Calculated properties

At the MACE-MPA-0 (machine-learned potential) level, ZrFe2Ga in Fm-3m (on the lattice of TiFe2Ga) (remark: without LO-TO splitting) shows a highest zone-center phonon of 272 cm⁻¹.
According to GGA-PBEsol, Cs2Se in Fm-3m (remark: without LO-TO splitting) has a highest zone-center phonon of 90 cm⁻¹.
At the r²SCAN level, Pd$_3$W in I4/mmm (on the lattice of NbPd3) (remark: without LO-TO splitting) shows a highest zone-center phonon of 209 cm⁻¹.
At the HSE level, GaNi$_2$Pd in P4/mmm (remark: doubtful: it relaxed to a cell whose proportions differ from the given one's by over 8%; without LO-TO splitting) shows a highest zone-center phonon of 243 cm⁻¹.
According to DFT-LDA, InZnSr$_4$ in P4/mmm (remark: without LO-TO splitting) has a highest zone-center phonon of 134 cm⁻¹.
According to HSE, SnGeSe$_4$ in C2 (-2% uniaxial strain along [100]) (remark: without LO-TO splitting) has a highest zone-center phonon of 290 cm⁻¹.
According to r²SCAN, BaCaGa4O8 in Imm2, No. 44 (at 15 GPa) (remark: without LO-TO splitting) has a highest zone-center phonon of 839 cm⁻¹.
According to rVV10, SiHF3 in Cmc21 (remark: without LO-TO splitting) has a highest zone-center phonon of 2334 cm⁻¹.
At the PET-MAD-S 1.6 (machine-learned potential) level, CuAuTiMg in F$\bar{4}$3m (remark: without LO-TO splitting) shows a highest zone-center phonon of 275 cm⁻¹.
According to GGA-PBEsol, Na3BiSe4 in Cmmm (remark: without LO-TO splitting) has a highest zone-center phonon of 196 cm⁻¹.
At the EAM (force field) level, Ti2ZrAl5 in I4/mmm (remark: without LO-TO splitting) shows a highest zone-center phonon of 275 cm⁻¹.
According to GGA-PBEsol, SnSi$_{13}$ in R3m (remark: without LO-TO splitting) has a highest zone-center phonon of 497 cm⁻¹.
At the GGA-PBEsol level, AlNaSe$_2$ in C2 (+2.4% uniaxial strain along [010]) (remark: without LO-TO splitting) shows a highest zone-center phonon of 436 cm⁻¹.
At the r2SCAN+rVV10 level, Ge$_2$S$_3$ in R$\bar{3}$ (+2% uniaxial strain along [0001], other dimensions held) (remark: without LO-TO splitting) shows a highest zone-center phonon of 315 cm⁻¹.
In experiments on unstrained TaS2 (2H, P63/mmc), the highest zone-centre phonon is 404 cm⁻¹ (single crystal, 300 K, Raman spectroscopy). According to rVV10, 3R-TaS2 in R3m (-3% uniaxial strain along [0001], other dimensions held) (remark: without LO-TO splitting) has a highest zone-center phonon of 391 cm⁻¹.
At the HSE03 level, NiTiZr in P4/nmm (on the lattice of ZrTiPd) (remark: without LO-TO splitting) shows a highest zone-center phonon of 264 cm⁻¹.
According to GGA-PBEsol, AlZn$_2$AgCa in Imm2 (remark: without LO-TO splitting) has a highest zone-center phonon of 240 cm⁻¹.
At the GGA-PBEsol level, Ga$_2$MgGeN$_4$ in Pmm2 (remark: without LO-TO splitting) shows a highest zone-center phonon of 755 cm⁻¹.
According to PET-OMAD-S (machine-learned potential), Zn$_2$AgY$_3$ in P$\bar{3}$m1 (remark: without LO-TO splitting) has a highest zone-center phonon of 148 cm⁻¹.
At the GGA-PBEsol level, A15 AuNb$_3$ (remark: without LO-TO splitting) shows a highest zone-center phonon of 235 cm⁻¹.
At the r2SCAN+rVV10 level, tetradymite (Bi$_2$Te$_2$S) in R$\bar{3}$m (+3.38% shear strain between [1-100] and [0001]) (remark: without LO-TO splitting) shows a highest zone-center phonon of 204 cm⁻¹.
According to HSE, W$_3$Nb$_2$V in P4/mmm (remark: without LO-TO splitting) has a highest zone-center phonon of 314 cm⁻¹.
When ZrGeO4 (I41/a) is measured, the highest zone-centre phonon is 802 cm⁻¹ (powder, Raman spectroscopy). At the GGA-PBEsol level, ZrGeO$_4$ in I4$_1$md (remark: without LO-TO splitting) shows a highest zone-center phonon of 808 cm⁻¹.
At the r²SCAN level, RbCuSe in I4/mmm (remark: without LO-TO splitting) shows a highest zone-center phonon of 326 cm⁻¹.
At the GGA-PBEsol level, Hf$_8$CN in Fm$\bar{3}$m (on the lattice of Ti8CN) (remark: without LO-TO splitting) shows a highest zone-center phonon of 777 cm⁻¹.
At the r²SCAN level, Y$_2$TeSeF$_2$ in C2/m (-0.5% biaxial strain in the (010) plane) (remark: without LO-TO splitting) shows a highest zone-center phonon of 435 cm⁻¹.
At the r²SCAN level, La$_3$KCs$_2$Te$_6$ in C2/m (on the lattice of Cs2KAc3Te6) (remark: without LO-TO splitting) shows a highest zone-center phonon of 132 cm⁻¹.
According to PET-MAD-S 1.6 (machine-learned potential), TiRbFrCl$_6$ in F$\bar{4}$3m (on the lattice of FrCsTiCl6) (remark: without LO-TO splitting) has a highest zone-center phonon of 321 cm⁻¹.
At the BEEF-vdW level, CaBaOSe in P6$_3$mc (remark: without LO-TO splitting) shows a highest zone-center phonon of 522 cm⁻¹.
At the PET-OMat-S (machine-learned potential) level, Zn$_3$Cd$_2$NiO$_6$ in R3 (remark: without LO-TO splitting) shows a highest zone-center phonon of 528 cm⁻¹.
At the r²SCAN level, BeCd$_3$S$_3$Te in P3m1 (remark: without LO-TO splitting) shows a highest zone-center phonon of 602 cm⁻¹.
At the HSE06+D3(BJ) level, PtS$_2$Cl$_6$ in P$\bar{1}$ (at 4 GPa) (remark: without LO-TO splitting) shows a highest zone-center phonon of 534 cm⁻¹.